Simulation summary

* C4H10F4PbS2 (space group P21/c): HSE06+D3 calculated band gap E$_g$ 3.87 eV
* W$_4$S$_3$Se$_5$ (space group Pm, No. 6), +0.8% (001) biaxial strain: MS2 conduction-band effective mass 0.47 m_0
* MnNbZn$_4$ (space group F$\bar{4}$3m, No. 216): DFT (r2SCAN) mean atomic volume 14.7 A^3/atom
* YAl$_5$As$_5$Se (space group P1, No. 1): hybrid DFT (HSE06) ΔE$_f$ -0.57 eV/atom
* Be$_2$ZnCd$_2$SSe$_4$ (space group Cc, No. 9), P1 ordering, 58% unlike pairs: DFT (r2SCAN) conduction-band effective mass 0.18 m_0
* WCu$_8$ (space group I4/mmm, No. 139): r2SCAN+rVV10 ΔE$_f$ 0.21 eV/atom
* CoPt5Si3 (space group I-4m2): PET-OMat-S (machine-learned potential) mean atomic volume 15.1 A^3/atom
* C$_8$H$_4$N$_2$S$_2$ (space group P2$_1$/c, No. 14), under 4 GPa pressure: r2SCAN+rVV10 mean atomic volume 9.7 A^3/atom; vs experimental value: C8H4N2S2 (P21/c) at ambient pressure: volume 11.69 Å³/atom (153 K, diffraction)
* CaCoNiSi$_2$ (space group I$\bar{4}$, No. 82): DFT (r2SCAN) (remark: doubtful: the cells may be in different spin or electronic states, so their differences needn't come from the stated change) configurational energy (I$\bar{4}$m2 ordering taken as zero) -18.35 meV per atom
* Mn$_2$Co$_4$SiGe (space group P4/mmm, No. 123), -1% (001) biaxial strain: MACE-MPA-0 (machine-learned potential) strain energy E$_s$ 1.406 meV per atom, mean in-plane stress (negative in compression) -1.961 GPa
* Zn2N (space group P42/mnm), on the lattice of Co2N: DFT (PBEsol) spectral reflectance at 589 nm 16.88 %, refractive index n (λ = 589 nm) 1.321, imaginary refractive index (589 nm) 0.985, refractive index n (λ = 193 nm) 2.022, imaginary refractive index (193 nm) 1.142
* ZrV$_2$WN$_2$ (space group P2$_1$/m, No. 11): DFT (r2SCAN) calculated band gap E$_g$ 0.00 eV
* La$_2$CI$_2$ (space group P$\bar{3}$m1, No. 164): HSE06+D3(BJ) calculated direct band gap 0.885 eV, hole effective mass (harmonic mean over directions) 1.496 m_0
* Au$_3$Al$_5$ (space group Pmmm, No. 47): EAM (force field) lowest optical phonon frequency at Γ (imaginary shown as negative) 57.67 cm^-1
* Ni$_2$Cu$_3$ (space group Immm, No. 71): DFT (PBEsol) (remark: doubtful) electron spin polarization in an energy window around E$_F$ -12.23 %
* Ba$_5$YC$_6$ (space group C2/m, No. 12), under 2 GPa pressure: DFT (PBEsol) (remark: doubtful: the result may have an error that comes from the set-up or the analysis) first-shell Ba bond distance (max.) 3.066 Å